First-principles data

Within PBE, rutile HfO$_{2}$ in #136 is found to have a relative energy vs. the P21/c polymorph of 27.51 meV/atom.
zinc-blende GaAs in #216 (+1.5% equibiaxial strain in (001)) was studied in HSE06@PBE, where its theoretical E$_{gap}$ equals 0.98 eV. When unstrained GaAs (sphalerite, F-43m) is measured, the band gap is 1.42 eV (298 K).
Within PET-MAD-S 1.6 (machine-learned potential), TiPdSi2 in Pmc21 is found to have a bulk modulus B$_{0}$ of 140 GPa.
InAl$_{2}$P$_{2}$As in #156 (+3.38% [1$\bar{1}$00]/[11$\bar{2}$0] shear strain) was studied in PBE, where its theoretical lowest direct bandgap equals 0.793 eV.
MgZnSe$_{2}$ in #160 (+0.75% equibiaxial strain in (0001)) was studied in LDA, where its E$_{strained}$ − E$_{unstrained}$ equals 0.763 meV/atom and its mean in-plane stress (negative in compression) equals 0.802 GPa.
Within GLLB-SC, LiBiHfSnO$_{6}$ in #216 (at p = 9 GPa) is found to have a theoretical lowest direct bandgap of 3.750 eV.
Within PBE, B27 TiSi (+3% equibiaxial strain in (010)) is found to have an electronic DOS in a window of about ±0.2 eV centered on the Fermi energy of 0.371 states/eV per atom.
GaP in #166 (-1.6% equibiaxial strain in (10$\bar{1}$0)) was studied in PBE, where its theoretical E$_{gap}$ equals 0.79 eV. In the lab, unstrained GaP (cubic (Td)) shows a band gap of 2.35 eV (single crystal, indirect).
Within PBEsol, AuAl$_{3}$ in #139 is found to have a mass density of 7.129 g/cc, an average distance from each atom to its closest neighbor of 2.838 Å, a cell length a of 4.014 Å, a c of 8.035 Å and a mean Al-site bond distance (CN = 12) of 2.839 Å.
Within WC, fluorite CaF$_{2}$ is found to have a lowest Γ-point phonon frequency excluding acoustic modes (imaginary reported as negative) of 249.6 cm-1.
Ge$_{4}$S$_{2}$SeTe in #8 ([001] axis strained uniaxially by +3%) was studied in HSE06@PBE, where its theoretical E$_{gap}$ equals 0.44 eV.
Within PBEsol, Re$_{3}$Rh$_{5}$ in #25 is found to have a volume of 13.8 Å³/atom.
Within PBE, LiPt$_{7}$ in #225 is found to have a volume of 15.2 Å³/atom. In experiments on it, the volume is 14.41 Å³/atom (diffraction).
Within SevenNet-l3i5 (machine-learned potential), Fe$_{5}$Mo$_{3}$ in #229 (+2.4% equibiaxial strain in (111)) is found to have an E$_{strained}$ − E$_{unstrained}$ of 18.31 meV/atom and a mean in-plane stress (negative in compression) of 9.315 GPa.
Within PBE+D3(BJ), 2H-WSe$_{2}$ in #194 (at p = 0.5 GPa) is found to have a relative volume change of -0.963 %.
Within LDA, YSc$_{5}$N$_{6}$ in #164 is found to have an E$_{form}$ of -2.28 eV/atom.
Within SCAN, NiPdSi$_{2}$ in #4 is found to have an electronic DOS in a window of about ±0.2 eV centered on the Fermi energy of 0.276 states/eV per atom.
Within PET-OMat-S+D3(BJ) (machine-learned potential), WZ InAs (-3% (0001) biaxial strain, out-of-plane dimension fixed) is found to have an E$_{strained}$ − E$_{unstrained}$ of 22.13 meV/atom and a mean in-plane stress (negative in compression) of -4.443 GPa.
Within PBEsol, alpha-Ga$_{4}$GeO$_{8}$ (+2% equibiaxial strain in (010)) is found to have an E$_{strained}$ − E$_{unstrained}$ of 7.486 meV/atom and a mean in-plane stress (negative in compression) of 5.629 GPa.
Within LAK, a two-dimensional structure of InTe is found to have a valence band maximum below the vacuum level of 5.62 eV.
Cd$_{2}$InSbO$_{2}$ in #139 (at p = 2.5 GPa) was studied in PBEsol, where its relative volume change equals -2.683 %.
La$_{2}$SbBi in #166 was studied in PBEsol, where its electronic DOS in a window of about ±0.2 eV centered on the Fermi energy equals 0.161 states/eV per atom and its average v$_{F}$ equals 5.115 10⁵ m/s.
Within PBE+rVV10L, double perovskite LiLa$_{2}$RuO$_{6}$ (-2.25% equibiaxial strain in (010)) is found to have a magnetic moment per atom of 0.30 μB per atom.
CaTaO$_{3}$ in #221 ([110] axis strained uniaxially by -1.5%) was studied in SevenNet-l3i5 (machine-learned potential), where its E$_{strained}$ − E$_{unstrained}$ equals 0.724 meV/atom and its uniaxial stress (tension positive) equals -1.190 GPa.
rutile TiO2 in P42/mnm (+1.5% shear strain between [001] and [100]) was studied in GFN1-xTB (tight binding), where its m$_{h}$* (harmonic average over directions) equals 0.855 m₀, its E$_{strained}$ − E$_{unstrained}$ equals 0.668 meV/atom and its shearing stress (τ) equals 1.531 GPa. In the lab, unstrained TiO2 (anatase, I41/amd) shows a hole mass of 0.8 m_e.
Within r2SCAN+D4, Cu$_{2}$InAlO$_{5}$ in #194 is found to have an electronic DOS in a window of about ±0.4 eV centered on the Fermi energy of 0.354 states/eV per atom, a spin polarization ratio near the Fermi energy of -87.13 % and a maximum spin magnetic moment on a single atom of 0.660 μB.
LuSi$_{2}$TaO$_{8}$ in #82 (+2.4% equibiaxial strain in (001)) was studied in PBE (remark: doubtful), where its m$_{h}$* (harmonic average over directions) equals 1.545 m₀.
Within RPBE, Zr$_{2}$GeSiO$_{8}$ in #82 (-3% equibiaxial strain in (001)) is found to have a theoretical lowest direct bandgap of 4.657 eV.
Within r²SCAN, MnB$_{3}$O$_{6}$ in #72 is found to have a maximum spin magnetic moment on a single atom of 4.350 μB.
TiZrS4 in P3m1 (+0.75% uniaxial strain along [11-20]) was studied in PBE+D3(BJ) (remark: without LO-TO splitting), where its ω$_{max}$(Γ) equals 363 cm-1.
Within rev-vdW-DF2, Ga$_{3}$B$_{3}$N$_{5}$As in #156 (at p = 0.5 GPa) is found to have an electronic DOS in a window of about ±0.4 eV centered on the Fermi energy of 0.129 states/eV per atom.
HfTi$_{3}$Se$_{8}$ in #215 (lattice parameters set to HfZr$_{3}$Se$_{8}$ values) was studied in PBEsol (remark: doubtful: the gap is so narrow that the bands may be crossed or inverted), where its theoretical E$_{gap}$ equals 0.02 eV.